Computed values

Calculations on Nb8Ni2GaSi (space group P422) with PET-OMat-S (machine-learned potential) yield a volume of 16.4 A^3/atom.
Calculations on C8Si7Sn (space group P3m1) ((0001) biaxial strain, ε = -1.2%) with r²SCAN yield a volume of 10.8 A^3/atom.
With PBE, we obtain for N3NbZr2 (space group P-3m1) ((11-20) biaxial strain, ε = +3.6%) a volume of 12.2 A^3/atom.
Calculations on C3Hf4N (space group Pm-3m) with PET-OMat-S (machine-learned potential) yield a volume of 12.3 A^3/atom.
With PBEsol, we obtain for CsF6HfRb (space group P3m1) a volume of 18.3 A^3/atom.
With PET-OMAD-S (machine-learned potential), we obtain for GeSi (space group I-4m2) a volume of 16.6 A^3/atom.
With PET-OMAD-S (machine-learned potential), we obtain for HfZrTa2W2 (space group Pmma) a volume of 18.8 A^3/atom.
Calculations on Ti2CN (space group R-3m) with GFN1-xTB (tight binding) yield a volume of 9.5 A^3/atom.
With LDA, we obtain for rock-salt lead monotelluride a volume of 32.1 A^3/atom. When it is measured, the volume is 33.90 Å³/atom (diffraction).
With SevenNet-l3i5 (machine-learned potential), we obtain for Cd4SSeTe2 (space group P3m1) (P3m1 order with 10% unlike pairs) a volume of 32.1 A^3/atom.
With PBE, we obtain for Ga4SbP3 (space group P-43m) a volume of 23.0 A^3/atom.
With GFN1-xTB (tight binding), we obtain for zinc-blende gallium mononitride a volume of 12.9 A^3/atom. In experiments on GaN (P63mc), the volume is 11.52 Å³/atom (diffraction).
Calculations on TiVO3 (space group R-3) with PBE yield a volume of 10.4 A^3/atom.
Calculations on Bi4SeTe2 (space group R-3m) with GFN1-xTB (tight binding) yield a volume of 30.0 A^3/atom.
With MACE-MPA-0 (machine-learned potential), we obtain for O3PbRu (space group Pm-3m) a volume of 12.8 A^3/atom.
With PBEsol, we obtain for W8CoPdSi2 (space group P422) a volume of 14.5 A^3/atom.
Calculations on FeNi (space group R-3m) with SevenNet-l3i5 (machine-learned potential) yield a volume of 10.6 A^3/atom. Experiment gives FeNi (P4/mmm) a volume of 11.49 Å³/atom (diffraction).
Calculations on Ga3AlB2N6 (space group Cm) with r2SCAN+D3(BJ) yield a volume of 12.7 A^3/atom.
Calculations on InB5N6 (space group Cm) with r²SCAN yield a volume of 7.9 A^3/atom.
Calculations on CoRh (space group Fd-3m) with MACE-MPA-0 (machine-learned potential) yield a volume of 13.0 A^3/atom.
Calculations on SrNbO3 (space group Imma) with PBEsol yield a volume of 12.9 A^3/atom. As measured, SrNbO3 (Pnma) has a volume of 13.07 Å³/atom (diffraction).
With WC, we obtain for AsNi6P3Sc (space group P-6m2) (ε_[0001] = +2.4%, uniaxial) a volume of 12.3 A^3/atom.
With PET-OMat-S (machine-learned potential), we obtain for BiO6RuTi2 (space group R3) (at p = 5 GPa) a volume of 11.4 A^3/atom.
With r²SCAN, we obtain for NaBiS2 (sodium bismuth disulfide) (space group P4/mmm) (at p = 4 GPa) a volume of 21.5 A^3/atom.